Simulation summary

Calculations on B2AsSb in P-4m2 with PBEsol yield a modulus of rigidity (Hill average) of 101.5 GPa, an isotropic Young's modulus in the Voigt–Reuss–Hill (VRH) scheme of 237.6 GPa, an elastic stiffness constant C<sub>11</sub> of 266.8 GPa, an elastic stiffness constant C<sub>12</sub> of 23.58 GPa and an elastic stiffness constant C<sub>13</sub> of 67.52 GPa.

Calculations on indium chloride (InCl) in Cmcm, orthorhombic with PBEsol (remark: doubtful) yield a low-frequency dielectric constant of 50.5.

Calculations on HfN<sub>4</sub>NbRuTi in P2/m, monoclinic with r²SCAN yield a near-Fermi-level density of states (DOS, window half-width ≈ 0.2 eV) of 0.701 states/eV per atom.

As measured, Ag (Fm-3m) has a C44 of 46.12 GPa (single crystal, 293 K, adiabatic), a melting point of 961 °C (>99% pure), a Poisson's ratio of 0.38 (fcc), a longitudinal speed of sound of 3640 m/s (fcc, 293 K), a transverse speed of sound of 1.61 km/s (isotropic) and a Debye temperature of 215 K (representative value). With PBEsol, we obtain for Ag in Fm-3m an elastic stiffness constant C<sub>44</sub> of 53.14 GPa, a T<sub>m</sub> of 1197 K, a Poisson's ratio (Voigt–Reuss–Hill average) of 0.366, a polycrystalline longitudinal sound velocity of 3.913 km/s, a polycrystalline shear wave velocity of 1.799 km/s and a Debye temperature from elastic constants of 236.3 K.

Calculations on W2V2Se3Te5 in P3m1 (no spin) with rev-vdW-DF2 yield a lattice parameter along the a axis of 3.461 Å, a length of lattice vector c of 26.87 Å, a theoretical density of 8.008 g/cm^3 and an average nearest-neighbor distance ⟨d<sub>NN</sub>⟩ of 2.616 Å.

With PBE, we obtain for Cs2PdAs2 in Cmcm a lattice parameter along the a axis of 7.176 Å, a unit-cell edge length b of 15.35 Å, a length of lattice vector c of 6.463 Å, a theoretical density of 4.872 g/cm^3 and an average nearest-neighbor distance ⟨d<sub>NN</sub>⟩ of 2.933 Å.

With PET-OMat-S (machine-learned potential), we obtain for indium gallium aluminum antimonide (In<sub>2</sub>GaAl<sub>3</sub>Sb<sub>6</sub>) in P3m1, trigonal (remark: without LO-TO splitting) a highest-frequency Γ mode without LO–TO splitting of 306 cm^-1.

Calculations on barium lead tin oxide (BaPbSn<sub>2</sub>O<sub>6</sub>) in P4/mmm, tetragonal (+0.8% [110] uniaxial strain) with PBEsol yield a total energy per atom referenced to zero strain of 0.577 meV atom⁻¹ and a uniaxial stress (+ tensile, − compressive) of 1.788 GPa.

Calculations on CrGa<sub>4</sub> intermetallic in Im-3m, cubic with PBE+rVV10L yield a formation enthalpy of -0.15 eV per atom.

With PBE, we obtain for LiAgB2C2 in P-3m1 a near-Fermi-level density of states (DOS, window half-width ≈ 0.2 eV) of 0.038 states/eV per atom.

As measured, BiSbSe2Te (R3m) has a highest zone-centre phonon of 186.6 cm⁻¹ (5 K, polarised Raman scattering). Calculations on BiSbSe<sub>2</sub>Te in R3m, rhombohedral with PET-OMAD-S+D3(BJ) (machine-learned potential) (remark: without LO-TO splitting) yield a highest-frequency Γ mode without LO–TO splitting of 183 cm^-1.

With HSE06, we obtain for molybdenum tin sulfide (MoSn<sub>3</sub>S<sub>8</sub>) in R-3m, rhombohedral (remark: doubtful: a missing or small moment may come from starting with too little spin, or none) a largest atomic spin magnetic moment of 0.022 μB.

Calculations on Ba3SnTi2O9 in P4/mmm (at 8 GPa) with AM05 (remark: doubtful) yield a hole effective mass m<sub>h</sub>* harmonically averaged over directions of 1.121 m_e.

When CdSe (P63mc) is measured, the volume is 28.05 Å³/atom (diffraction). With MACE-MPA-0 (machine-learned potential), we obtain for wurtzite CdSe in P63mc a volume of 30.3 Å^3/atom.

When AlAs (phase not stated) is measured, the smallest direct gap is 3.13 eV (4 K). Calculations on SC16 AlAs with HSE06 yield a calculated lowest direct bandgap of 0.995 eV.

Calculations on Ge3Si in P3m1 with LDA yield a volume of 21.6 Å^3/atom.

Calculations on CuAu-ordered AsGa<sub>2</sub>Sb with PET-OMAD-S (machine-learned potential) yield a modulus of rigidity (Hill average) of 32.72 GPa, an isotropic Young's modulus in the Voigt–Reuss–Hill (VRH) scheme of 81.60 GPa, an elastic stiffness constant C<sub>11</sub> of 101.8 GPa, an elastic stiffness constant C<sub>12</sub> of 19.75 GPa, an elastic stiffness constant C<sub>13</sub> of 39.42 GPa and an elastic stiffness constant C<sub>33</sub> of 82.86 GPa.

With PBEsol, we obtain for tantalum niobium tungsten carbide (Ta<sub>2</sub>Nb<sub>2</sub>WC<sub>5</sub>) in R-3m, rhombohedral a volume of 10.8 Å^3/atom.

With PBE0, we obtain for titanium tin oxide (Ti<sub>2</sub>SnO<sub>6</sub>) in C2, monoclinic ((001) in-plane biaxial strain of -1%) a calculated bandgap of 6.10 eV.

Calculations on indium gallium aluminum phosphide (In<sub>4</sub>GaAl<sub>2</sub>P<sub>7</sub>) in R3m, rhombohedral with SCAN (remark: doubtful: the cell isn't fully relaxed) yield a calculated lowest direct bandgap of 1.202 eV.

With LDA, we obtain for Mn2As in P4/nmm (spins ferromagnetic) (remark: doubtful: it includes the strain energy of another functional's geometry) a formation enthalpy of -0.15 eV per atom.

With PBEsol, we obtain for Ti2CuAl3 in Cm a near-Fermi-level density of states (DOS, window half-width ≈ 0.2 eV) of 0.738 states/eV per atom.

With r²SCAN, we obtain for a two-dimensional crystal of SSeZr (remark: without LO-TO splitting) a highest-frequency Γ mode without LO–TO splitting of 323 cm^-1.

Calculations on tantalum vanadium oxide (Ta<sub>3</sub>VO<sub>10</sub>) in Pm, monoclinic (under 4 GPa) with PBEsol yield an electron band mass of 0.72 m_e.